First-principles data

| formula | space group | case | observed | method | remark | result |
|---|---|---|---|---|---|---|
| In₂ScAl₂N₅ | R3m | - | - | GGA-PBEsol | - | lowest Γ-point phonon frequency excluding acoustic modes (imaginary reported as negative) 55.96 cm^-1 |
| GaVO₄ | I4̄ | at a pressure of 6 GPa | - | r²SCAN | - | lowest Γ-point phonon frequency excluding acoustic modes (imaginary reported as negative) 154.6 cm^-1 |
| TiCrC₂ | R3m | - | - | r²SCAN | - | lowest Γ-point phonon frequency excluding acoustic modes (imaginary reported as negative) 263.0 cm^-1 |
| FeGa2Si | P63/mmc | -2.4% biaxial strain in the (0001) plane | - | HISS | - | lowest Γ-point phonon frequency excluding acoustic modes (imaginary reported as negative) 116.4 cm^-1 |
| Cd₃ZnSeTe₃ | Cm | - | - | GGA-PBEsol | - | lowest Γ-point phonon frequency excluding acoustic modes (imaginary reported as negative) 29.32 cm^-1 |
| Ag2CdI4 | P-42m | - | - | PET-OMat-S (machine-learned potential) | - | lowest Γ-point phonon frequency excluding acoustic modes (imaginary reported as negative) 27.66 cm^-1 |
| Cd₃HgTe₄ | R3m | +2.25% strain along [11̄00], no Poisson relaxation | - | PET-OMat-S (machine-learned potential) | - | lowest Γ-point phonon frequency excluding acoustic modes (imaginary reported as negative) 20.84 cm^-1 |
| VGeO4 | I-4 | -3% uniaxial strain along [001] | - | HISS | - | lowest Γ-point phonon frequency excluding acoustic modes (imaginary reported as negative) 126.5 cm^-1 |
| Zn3Mg2STe4 | R3m | - | - | r²SCAN | - | lowest Γ-point phonon frequency excluding acoustic modes (imaginary reported as negative) 27.65 cm^-1 |
| SnGe | Pmna | +2% strain along [010], no Poisson relaxation | - | GGA-PBEsol | - | lowest Γ-point phonon frequency excluding acoustic modes (imaginary reported as negative) 34.80 cm^-1 |
| monoclinic NiWO₄ | - | under biaxial strain of +3% in the (100) plane, other dimensions fixed | - | SevenNet-l3i5 (machine-learned potential) | not the ground state | lowest Γ-point phonon frequency excluding acoustic modes (imaginary reported as negative) 87.01 cm^-1 |
| GdCuO₂ | P6₃/mmc | - | - | MACE-MPA-0 (machine-learned potential) | - | lowest Γ-point phonon frequency excluding acoustic modes (imaginary reported as negative) 32.35 cm^-1 |
| TiRuNiAl | F4̄3m | - | - | GGA-PBEsol | - | lowest Γ-point phonon frequency excluding acoustic modes (imaginary reported as negative) 196.6 cm^-1 |
| BaSrGa2Ge2 | P4mm | - | - | SevenNet-0 (machine-learned potential) | - | lowest Γ-point phonon frequency excluding acoustic modes (imaginary reported as negative) 21.55 cm^-1 |
| CaScLi2Ga2 | P-3m1 | - | - | MACE-MPA-0 (machine-learned potential) | - | lowest Γ-point phonon frequency excluding acoustic modes (imaginary reported as negative) 82.04 cm^-1 |
| Pt₃AuAl₈ | Pm3̄m | - | - | HSE | - | lowest Γ-point phonon frequency excluding acoustic modes (imaginary reported as negative) 99.69 cm^-1 |
| Ta₂Mo₃ | I4/mmm | - | Mo0.6Ta0.4 (alloy, Im-3m): resistivity 21.2 μΩ cm (273 K, dc four-probe) | r²SCAN | - | lowest Γ-point phonon frequency excluding acoustic modes (imaginary reported as negative) 89.61 cm^-1; ρ_ph(300 K) in the ab plane 5.250 micro-ohm cm; ρ_ph(300 K) along c 6.700 micro-ohm cm; dimensionless electron–phonon coupling λ_el-ph 0.296; electron mean free path (EMFP) at 300 K 15.94 nm |
| BaCaAg₂AsP | C2/m | - | - | GGA-PBEsol | - | lowest Γ-point phonon frequency excluding acoustic modes (imaginary reported as negative) 43.89 cm^-1 |
| Li₂GeMoN₄ | I4̄ | biaxial ε_∥ = +2%, (001) plane | - | GGA-PBEsol | - | lowest Γ-point phonon frequency excluding acoustic modes (imaginary reported as negative) 235.7 cm^-1 |
| MgZn2S2Te | Imm2 | - | - | GGA-PBEsol | - | lowest Γ-point phonon frequency excluding acoustic modes (imaginary reported as negative) 54.20 cm^-1; average κ_L at 300 K 8.209 W/(m K); direction-averaged lattice contribution to the thermal conductivity at 300 K with every element isotopically pure 8.518 W/(m K) |
| GeTiO₄ | Cc | - | - | SevenNet-0 (machine-learned potential) | - | lowest Γ-point phonon frequency excluding acoustic modes (imaginary reported as negative) 22.94 cm^-1 |
| SrZnO₂ | R3̄m | - | - | r²SCAN | - | lowest Γ-point phonon frequency excluding acoustic modes (imaginary reported as negative) 118.4 cm^-1; direction-averaged optical dielectric constant 3.189; direction-averaged n(0) 1.786; double refraction (n_e − n_o) 0.142 |
| In₄PAsSb₂ | R3m | at a pressure of 1 GPa | - | GGA-PBEsol | - | lowest Γ-point phonon frequency excluding acoustic modes (imaginary reported as negative) 26.48 cm^-1 |
| CuNb₂Sb₃ | P4̄m2 | - | - | HSE | - | lowest Γ-point phonon frequency excluding acoustic modes (imaginary reported as negative) 94.07 cm^-1 |